First-principles data

optB86b-vdW run on Ag2CdZrO4 in I-4 finished: calculated smallest direct gap = 0.340 eV
r2SCAN+D3(BJ) run on As2Se3 in C2/m finished: shortest distance from As to its first shell of neighbours = 2.415 Å, longest distance from As to its first shell of neighbours = 2.843 Å
DFT-r2SCAN run on HgCd2SSe2 in Cm finished: calculated band gap = 0.33 eV
PBEsol+DMFT run on VHfS3Se in P3m1 finished: largest lasting moment of a d shell in the paramagnet = 0.898 μB, largest instantaneous moment of a d shell = 1.949 μB, mass enhancement of the quasiparticles = 1.854
DFT-PBEsol run on Mo2Ru in P4/mmm finished: resistivity times mean free path, ρλ (along c) = 6.485 10⁻¹⁶ Ω m²
DFT-HSE06 run on T′-La2CuO4 in I4/mmm, +2% biaxial strain in the (110) plane finished: volume = 14.7 Å³/atom; vs experimental value: unstrained La2CuO4 (Cmce): volume 13.58 Å³/atom (diffraction)
SevenNet-0 (machine-learned potential) run on ScNi4Au in F-43m finished: volume = 13.2 Å³/atom
PBEsol+U run on AgZnPO4 in I-4, -1.6% isotropic strain within the (001) plane finished: lowest optical phonon at the zone centre (negative if imaginary) = 74.43 cm⁻¹, mean electronic relative permittivity = 3.156, long-wavelength refractive index (mean over directions) = 1.777, birefringence (extraordinary less ordinary index) = 0.002
optPBE-vdW run on TaRu2 in P63/mmc finished: density of states within about 0.2 eV of the Fermi level = 0.957 states/eV per atom
optB88-vdW run on In3Al2As4Sb in R3m finished: energy of formation = -0.29 eV/atom
r2SCAN0 run on MgAgCl3 in R-3 finished: calculated smallest direct gap = 5.782 eV
DFT-r2SCAN run on PbAgBi in P6_3mc (remark: without LO-TO splitting) finished: top optical phonon = 106 cm-1
r2SCAN+SOC run on Pt4Pd3Au5 in Cm (remark: doubtful) finished: energy of mixing from PtPd2 and PtAu2 in the P-3m1 structure = -34.37 meV/atom
r2SCAN+D3(BJ)-ATM run on ScGaN2 in P1 (remark: doubtful: it includes the strain energy of another functional's geometry) finished: energy of formation = -1.22 eV/atom
DFT (LDA) run on PdSO4 in C2/c (remark: doubtful: it includes the strain energy of another functional's geometry) finished: energy of formation = -1.26 eV/atom
rVV10 run on W4SeTe7 in Cm, uniaxially strained by -0.8% along [001] finished: volume = 25.9 Å³/atom
mBEEF run on chalcopyrite CuAlS2 in I-42d, +3% uniaxial strain along [001] finished: calculated band gap = 2.48 eV; vs experimental value: unstrained CuAlS2 (chalcopyrite, I-42d): band gap 3.49 eV (direct)
DFT-PBEsol run on Au3AsSe4 in I-42m finished: elastic constant C33 = 75.43 GPa, elastic constant C44 = 18.23 GPa, highest zone-centre vibration of the computed cell = 195.3 cm⁻¹, Poisson's ratio (Hill average) = 0.421, longitudinal speed of sound in a polycrystal = 3.244 km/s, transverse speed of sound in a polycrystal = 1.200 km/s
DFT-HSE06 run on In3Al2As5 in R3m, on the lattice of In3Al2P5 finished: calculated smallest direct gap = 1.627 eV
DFT-r2SCAN run on KCuO in I4/mmm finished: lowest optical phonon at the zone centre (negative if imaginary) = 61.08 cm⁻¹, mean lattice thermal conductivity at 300 K = 2.777 W/(m K), lattice thermal conductivity across the c axis at 300 K = 2.756 W/(m K), lattice thermal conductivity along the c axis at 300 K = 2.819 W/(m K), mean lattice thermal conductivity at 300 K with a single isotope of each element = 2.792 W/(m K)
PET-OMat-S (machine-learned potential) run on LaCu2SnGe in I4mm finished: energy of formation = -0.50 eV/atom
WC run on MgZnGeSeS3 in P1 finished: volume = 21.9 Å³/atom
DFT-HSE06 run on Rb2Na2STe in P4mm finished: calculated band gap = 2.78 eV
DFT-PBEsol run on Cd3ZnTe4 in Pmm2 finished: hole mass (harmonic mean over directions) = 0.158 m_e, shear modulus (Hill average) = 16.00 GPa, Young's modulus (Hill average) = 42.73 GPa, highest zone-centre vibration of the computed cell = 173.4 cm⁻¹, Poisson's ratio (Hill average) = 0.335, longitudinal speed of sound in a polycrystal = 3.326 km/s